DFT results

crystal  space group  system  method  remark  result  experimental value
manganese rhodium silicide MnRhSi  P-62m, No. 189  -  r²SCAN  -  largest atomic moment 3.77 μB; magnetisation 1.12 T; size of the spin polarisation at Fermi level 21 %; lead of parallel spins over the best other order 110.2 meV per magnetic atom  -
YSiF7  P21  -  r²SCAN  -  density 3.73 g/cm³; energy above competing phases 10 meV/atom; cohesive energy 5.55 eV/atom  -
aluminum titanium oxide AlTiO3  R-3, No. 148  -  r²SCAN  -  net magnetic moment 0.00 μB/atom  -
KLiSO4  R3  -  HSE  -  calculated least direct gap 7.12 eV; density 2.25 g/cm³; energy above competing phases 16 meV/atom  KLiSO4 (hexagonal, P63): density = 2.39 g/cm³
RbMnCrF6  P42/mmc  -  GGA-PBE  -  largest atomic moment 4.14 μB; magnetisation 0.68 T; lead of parallel spins over the best other order 6 meV per magnetic atom  -
rubidium manganese chloride Rb2MnCl5  P4/mmm, No. 123  -  r2SCAN+U+rVV10  -  calculated least direct gap 1.22 eV  -
Cs3NiO2(O2)2  P1, No. 1  -  r2SCAN+U  -  density 4.00 g/cm³  -
iron scandium oxide FeSc2O4  I41/amd, No. 141  -  r2SCAN+U  -  formation energy -3.19 eV/atom  -
zinc molybdenum rhenium sulfide ZnMo2Re2S8  Imm2, No. 44  -  HSE  -  calculated least direct gap 2.05 eV  -
Cr3Si-type V3As  -  -  r²SCAN  -  bulk modulus 208 GPa  -
Ba2TiReO6  Fm-3m  -  r²SCAN  -  volume 13.0 Å³/atom  -
CaNi3O6  C2/m  -  r²SCAN  -  formation energy -1.51 eV/atom  -
Co2Ni3Zn5  P4/mmm  u: 6.8, double counting: fixed, kelvin: 600  PBEsol+DMFT at 600 K with U = 6.8 eV and a fixed double counting  -  magnetic ions' share of the states at the poorer edge of the gap by DMFT, taken as 0 if there is no gap or a wide band sets it 0.0 %  -
intermetallic Zr5Pt3Ga  P63/mcm, No. 193  -  r²SCAN  -  formation energy -0.86 eV/atom  -
UO2Cl  Cmcm, No. 63  -  r2SCAN+rVV10  -  calculated least direct gap 1.03 eV  -
cesium nickel aluminum oxide Cs4Ni3AlO8  P-4, No. 81  -  r²SCAN  -  net magnetic moment 0.00 μB/atom  -
scandium tin boride Sc3SnB  Pm-3m, No. 221  -  GGA-PBE  -  volume 20.2 Å³/atom  volume = 19.10 Å³/atom (diffraction)
strontium mercury nickel oxide Sr2HgNi2O5  P-3m1, No. 164  -  r2SCAN+U  -  net magnetic moment 0.00 μB/atom  -
iron titanium oxide FeTiO4  I41md, No. 109  -  r2SCAN+U  -  calculated least direct gap 1.07 eV  -
cerium copper silicide CeCuSi2  Cmcm, No. 63  -  r²SCAN  -  volume 18.0 Å³/atom  -
Tl3GaF6  C2/m  -  r2SCAN+rVV10  -  volume 17.1 Å³/atom  -
CrSiS3  Cmce, No. 64  -  GGA-PBE  -  net magnetic moment 0.00 μB/atom  -
hcp Os  -  -  r²SCAN  -  bulk modulus 431 GPa  bulk modulus = 418 GPa (hcp)
bismuth copper oxide BiCuO3  R3c, No. 161  -  r2SCAN linear response, mean field  -  mean-field Néel temperature by linear response 782 K  -
sodium lithium nitride NaLi2N  R-3m, No. 166  -  a learned potential, on a structure that the potential relaxed and DFT didn't  -  volume by a learned potential, on a structure that it relaxed and DFT didn't 11.72 Å³ per atom; formation energy by a learned potential, on a structure that it relaxed and DFT didn't -0.164 eV per atom; energy above rivals by a learned potential, on a structure that it relaxed and DFT didn't 138 meV per atom  NaLi2N (Cmmm): volume = 13.53 Å³/atom (diffraction)
bismuth cobalt iron oxide Bi2CoFeO6  I4mm, No. 107  double counting: following, kelvin: 600  PBEsol+DMFT at 600 K  -  magnetic ions' share of the states at the poorer edge of the gap by DMFT, taken as 0 if there is no gap or a wide band sets it 0.0 %  -
beryllium cobalt oxide BeCoO2  I-42d, No. 122  -  r2SCAN+U  -  density 4.61 g/cm³  -
γ-CuBr  F-43m  -  r2SCAN+rVV10  -  calculated band gap 0.88 eV  band gap = 3.08 eV (γ, cubic, direct, at low temperature)
holmium manganese silicide HoMn2Si2  I4/mmm, No. 139  -  r²SCAN  4f moments left out  largest atomic moment 2.35 μB; magnetisation 0.00 T; size of the spin polarisation at Fermi level 0.0 %; lead of parallel spins over the best other order -30 meV per magnetic atom  saturation moment per atom = 1.33 μB (ThCr2Si2 type, powder, 4.2 K, at 20 kOe, Faraday method)
Na2GeWO6  R-3, No. 148  -  r²SCAN  -  volume 10.5 Å³/atom  -
LiCoPO4  Imma  -  r2SCAN+U  -  formation energy -2.21 eV/atom  -
HfGeO4  I41/a  -  PBEsol, at 300 K with vibrations  -  volume at 300 K with vibrations by PBEsol 10.37 Å³ per atom  volume = 10.34 Å³/atom (diffraction)